First-principles data

r²SCAN predicts that lithium zinc thiophosphate [I-4, no. 82] has a volume of 21.4 A^3/atom. Experiment gives it a volume of 20.96 Å³/atom (diffraction).
r²SCAN gives Cu₂La₂O₅ [P4₂/m, no. 84] a volume of 13.6 A^3/atom. Experiment gives Cu2La2O5 (Pbam) a volume of 12.52 Å³/atom (296 K, diffraction).
r²SCAN gives manganese gallium selenide [I-42m, no. 121] a volume of 24.9 A^3/atom. Measurements on MnGa2Se4 (I-4) find a volume of 24.76 Å³/atom (diffraction).
r2SCAN+U+rVV10 gives Mn2PdO6 [C2/m] a volume of 10.8 A^3/atom.
r2SCAN+rVV10 gives lithium hydrogen sulfate [P2₁/c, no. 14] a volume of 10.8 A^3/atom.
r2SCAN+rVV10 gives gadolinium tritelluride [Cmcm, no. 63] a volume of 30.3 A^3/atom.
r²SCAN gives IrInBa₂O₆ [C2/m, no. 12] a volume of 14.5 A^3/atom. In experiments on IrInBa2O6 (P-3m1), the volume is 14.56 Å³/atom (diffraction).
r²SCAN gives lanthanum lutetium oxide [R-3c, no. 167] a volume of 14.7 A^3/atom.
r2SCAN+rVV10 gives Mg₂Ba₂As₃ [C2/m, no. 12] a volume of 28.4 A^3/atom.
r2SCAN+rVV10 predicts that Ca₂BaP₂ [P-3m1, no. 164] has a volume of 30.5 A^3/atom.
r2SCAN+rVV10 gives RbYTe2 [P63/mmc] a volume of 36.8 A^3/atom.
r²SCAN predicts that AgTeO₃ [P2₁/m, no. 11] has a volume of 13.8 A^3/atom.
r2SCAN+rVV10 gives Hg4Te3S [P-4m2] a volume of 32.3 A^3/atom.
r2SCAN+rVV10 predicts that AgMg2InSe4 [Cm] has a volume of 26.7 A^3/atom.
r²SCAN gives SrLi₄P₂ [R-3m, no. 166] a volume of 17.8 A^3/atom.
r²SCAN gives M-dysprosium tantalate a volume of 12.2 A^3/atom. When DyTaO4 (P2/c) is measured, the volume is 12.36 Å³/atom (diffraction).
r²SCAN predicts that zinc azide [C2, no. 5] has a volume of 14.1 A^3/atom.
r²SCAN gives MoLa₂O₆ [I-42m, no. 121] a volume of 16.6 A^3/atom. As measured, it has a volume of 14.85 Å³/atom (diffraction).
r2SCAN+rVV10 gives MgGa2Te3Se [P1] a volume of 30.2 A^3/atom.
r2SCAN+rVV10 predicts that Cd₂HgTe₂Se [Cmc2₁, no. 36] has a volume of 32.6 A^3/atom.
r²SCAN predicts that Ba2DyNbO6 [Fm-3m] has a volume of 15.2 A^3/atom.
r2SCAN+rVV10 gives MoTeSe [R3m, no. 160] a volume of 23.0 A^3/atom.
r2SCAN+rVV10 gives Zn₂Cd₂TeSe₃ [C2, no. 5] a volume of 26.6 A^3/atom.
r2SCAN+U predicts that MnGe₂F₆ [P2₁/c, no. 14] has a volume of 16.6 A^3/atom.